SrSb2 (No. 11); r²SCAN; length of lattice vector a 4.954 Å; cell length b 4.307 Å; lattice parameter c 9.327 Å; volumetric mass density 5.618 g/cm3; mean nearest-neighbour distance 3.083 Å; conventional-cell β 100.4 °; vs expt.: a = 4.887, b = 4.28, c = 9.177 Å (experimental cell quoted from ICSD entry 52307, on the paper's own axes)
4Hb-tantalum diselenide, Se-site N (site 1 of 2), 1-in-24 replacement; r2SCAN+rVV10; length of lattice vector a 3.462 Å; lattice parameter c 25.25 Å; mean distance between the dopant and its 3 nearest neighbours 2.011 Å; volume change per atom -0.568 %
K2FrF3 (No. 164); r²SCAN; length of lattice vector a 3.967 Å; lattice parameter c 9.702 Å
Ti5VN3 (Cmmm), Cr substituting for V, 1 in 4; r²SCAN; length of lattice vector a 6.968 Å; cell length b 20.58 Å; lattice parameter c 3.004 Å; mean distance between the dopant and its 3 nearest neighbours 2.024 Å; volume change per atom 0.067 %
Pd3Pt4TiSi8 (No. 6); r²SCAN; length of lattice vector a 5.583 Å; cell length b 3.511 Å; lattice parameter c 12.33 Å
Ni2SbTe3 (No. 164), Ni-site Ga (next to 6 Te), 1-in-12 replacement; r²SCAN; length of lattice vector a 7.794 Å; lattice parameter c 5.310 Å; mean distance between the dopant and its 6 nearest neighbours 2.812 Å; volume change per atom 2.056 %
AlInPSb (No. 156); r²SCAN; length of lattice vector a 4.217 Å; lattice parameter c 7.081 Å
GaNiPtSc (No. 186); r²SCAN; length of lattice vector a 4.176 Å; lattice parameter c 8.313 Å; volumetric mass density 9.744 g/cm3; mean nearest-neighbour distance 2.570 Å; minimum interatomic distance 2.488 Å
wurtzite indium(III) phosphide, In-site Ir, 1-in-18 replacement; r²SCAN; length of lattice vector a 4.146 Å; lattice parameter c 6.808 Å; mean distance between the dopant and its 4 nearest neighbours 2.287 Å; volume change per atom -1.631 %
Mo3W2S4Se6 (No. 8); r2SCAN+D3(BJ); length of lattice vector a 12.96 Å; cell length b 3.250 Å; lattice parameter c 14.60 Å; volumetric mass density 7.132 g/cm3; mean nearest-neighbour distance 2.449 Å; conventional-cell β 107.7 °
CaNi4Sb2 (P42/mnm); r²SCAN; length of lattice vector a 7.624 Å; lattice parameter c 3.923 Å
CrTi4Zr2N7 (No. 139), Ti-site Mn (site 1 of 2), dopant: Mn, 25%; r²SCAN (remark: not the ground state); length of lattice vector a 3.085 Å; lattice parameter c 30.55 Å; mean distance between the dopant and its 6 nearest neighbours 2.209 Å; volume change per atom 0.665 %
GeI2 (P63mc), Ga substituting for Ge, 1 in 8; r2SCAN+rVV10; length of lattice vector a 4.212 Å; lattice parameter c 13.82 Å; mean distance between the dopant and its 6 nearest neighbours 2.975 Å; volume change per atom -0.444 %
Sn2CuAu2Ni3 (No. 6); GGA-PBEsol; length of lattice vector a 5.401 Å; cell length b 4.408 Å; lattice parameter c 5.576 Å
SnSc2As (No. 166), Sc-site Lu, 1-in-14 replacement; r²SCAN; length of lattice vector a 3.795 Å; lattice parameter c 22.03 Å; mean distance between the dopant and its 3 nearest neighbours 2.794 Å; volume change per atom 0.742 %
NbTi2N3 (No. 71), with -2% equibiaxial strain applied parallel to (010); GGA-PBEsol; length of lattice vector a 2.951 Å; cell length b 4.298 Å; lattice parameter c 8.889 Å
SnRhSr (No. 129); r²SCAN; length of lattice vector a 4.542 Å; lattice parameter c 7.516 Å; volumetric mass density 6.625 g/cm3; mean nearest-neighbour distance 2.879 Å; minimum interatomic distance 2.680 Å
CuPdHf4 (No. 123); r²SCAN; length of lattice vector a 3.197 Å; lattice parameter c 11.10 Å; volumetric mass density 12.93 g/cm3; mean nearest-neighbour distance 2.858 Å; minimum interatomic distance 2.839 Å
Hf2PbSrO6 (No. 38), O-site N (site 4 of 4), 1-in-18 replacement; HSE; length of lattice vector a 4.143 Å; cell length b 8.277 Å; lattice parameter c 8.199 Å; mean distance between the dopant and its 2 nearest neighbours 2.133 Å; volume change per atom 0.342 %
Al4GaP4As (No. 82); HSE; length of lattice vector a 8.718 Å; lattice parameter c 5.514 Å
RbSbS2 (P-1), Pb substituting for Sb (site 2 of 2), 25% Pb; r²SCAN; length of lattice vector a 6.658 Å; cell length b 6.483 Å; lattice parameter c 12.24 Å; mean distance between the dopant and its 4 nearest neighbours 2.811 Å; volume change per atom 0.846 %
WTa2B2, (100) slab, with a thickness of about 12 Å, orientation given in the ordered crystal's own axes; GGA-PBEsol; length of lattice vector a 3.260 Å; cell length b 6.070 Å; mean nearest-neighbour distance 2.174 Å; z_max − z_min of the atomic positions 10.94 Å
Nb3Au (Pm-3n), Sb substituting for Nb, 2.08% Sb; r²SCAN; length of lattice vector a 5.223 Å; mean distance between the dopant and its 14 nearest neighbours 3.073 Å; volume change per atom 0.394 %
InPt2La2 (No. 127); r²SCAN; length of lattice vector a 7.959 Å; lattice parameter c 3.912 Å; volumetric mass density 10.49 g/cm3; mean nearest-neighbour distance 2.980 Å; avg. distance from In to its 4 NNs 3.116 Å